Simulation summary

Au₂CaSe₄Si (I222); HSE06; volume per atom: 27.7 A^3/atom
AlCuTi₄ (P4/mmm); MACE-MPA-0 (machine-learned potential); volume per atom: 16.0 A^3/atom
orthorhombic Bi2Se3 (Pnma), +0.75% biaxial strain in the (001) plane; PBEsol; volume per atom: 27.7 A^3/atom; vs measured: unstrained Bi2Se3 (Pnma): volume 28.11 Å³/atom (diffraction)
BiK₂Mg₂Sb (P4mm); PET-OMAD-S (machine-learned potential); volume per atom: 32.0 A^3/atom